{"formula": "BaSrTe2O6", "sg": "R-3", "xc": "r2SCAN+D4", "theoretical Eg (direct) [eV]": 4.207}
{"formula": "Rb2AuCuSe2", "sg": "C2/m", "xc": "rev-vdW-DF2", "theoretical Eg (direct) [eV]": 1.354}
{"formula": "GeLi2O4Rb2", "sg": "C2/m", "case": "lattice parameters set to Rb2Li2PbO4 values", "xc": "DFT-PBEsol", "theoretical Eg (direct) [eV]": 1.943}
{"formula": "Cl2FOP", "sg": "P2_1/c", "case": "under 8 GPa pressure", "xc": "DD-RSH-CAM", "theoretical Eg (direct) [eV]": 9.505}
{"formula": "Cd5OSe4", "sg": "I-4m2", "xc": "RS-DDH", "theoretical Eg (direct) [eV]": 1.207}
{"formula": "KO2Rb", "sg": "C2/c", "xc": "DFT-HSE06", "theoretical Eg (direct) [eV]": 3.725}
{"formula": "O6Pb3Sn", "sg": "R-3", "xc": "DFT-HSE06", "theoretical Eg (direct) [eV]": 2.393}
{"formula": "ZnCN2", "sg": "R-3m", "case": "-2.4% biaxial strain in the (11-20) plane, other dimensions held", "xc": "PBEsol+U", "theoretical Eg (direct) [eV]": 3.777}
{"formula": "Al4PSb3", "sg": "P-4m2", "xc": "DFT-HSE06", "theoretical Eg (direct) [eV]": 1.470}
{"formula": "Be3HgTe6Zn2", "sg": "P3m1", "xc": "DFT-HSE06", "theoretical Eg (direct) [eV]": 1.684}
{"formula": "Al5AsSb4", "sg": "R3m", "case": "+1.5% shear strain between [0001] and [11-20]", "xc": "DFT-r2SCAN", "theoretical Eg (direct) [eV]": 0.814}
{"formula": "MgSSe4Zn4", "sg": "R3m", "case": "under 4.5 GPa pressure", "xc": "DFT (LDA)", "theoretical Eg (direct) [eV]": 1.742}
{"formula": "NaPPtS4", "sg": "I4/mcm", "case": "under 1.5 GPa pressure", "xc": "MS-B86bl", "theoretical Eg (direct) [eV]": 1.882}
{"formula": "AgI4In", "sg": "I-4", "xc": "DFT-HSE06", "theoretical Eg (direct) [eV]": 3.190}
{"formula": "CsBi2F7", "sg": "Cmmm", "case": "+1.5% uniaxial strain along [001], other dimensions held", "xc": "DD-RSH-CAM", "theoretical Eg (direct) [eV]": 7.126}
{"formula": "Ag2AuRbS2", "sg": "C2/m", "case": "biaxially strained by -0.8% in the (010) plane", "xc": "DFT-PBEsol", "theoretical Eg (direct) [eV]": 1.867}
{"formula": "HfO8Sn3", "sg": "C222", "xc": "SCAN+rVV10", "theoretical Eg (direct) [eV]": 3.107}
{"formula": "antiperovskite Ca3OSn", "case": "biaxially strained by -0.75% in the (111) plane", "xc": "DFT-r2SCAN", "remark": "doubtful: the gap is so narrow that the bands may be crossed or inverted", "theoretical Eg (direct) [eV]": 0.120}
{"formula": "AgH6K2Rh", "sg": "P-3m1", "case": "lattice parameters set to Rb2AgRhH6 values", "xc": "GW (G0W0@HSE06)", "theoretical Eg (direct) [eV]": 4.529}
{"formula": "BO4V", "sg": "I4_1/amd", "xc": "TASK", "theoretical Eg (direct) [eV]": 1.540}
{"formula": "Al7As4P2Sb", "sg": "R3m", "xc": "MGGAC", "theoretical Eg (direct) [eV]": 1.946}
{"formula": "CsRbTe", "sg": "P42/mmc", "xc": "TASK", "theoretical Eg (direct) [eV]": 4.278}
{"formula": "GaIn4N5", "sg": "C2/m", "xc": "DFT (LDA)", "theoretical Eg (direct) [eV]": 0.295, "experiment": "Ga0.2In0.8N (alloy, P63mc): band gap 0.98 eV (film, 10 K, photoluminescence)"}
{"formula": "HgO3Sr2", "sg": "R-3m", "case": "lattice parameters set to Ba2HgO3 values", "xc": "DFT-PBEsol", "theoretical Eg (direct) [eV]": 2.109}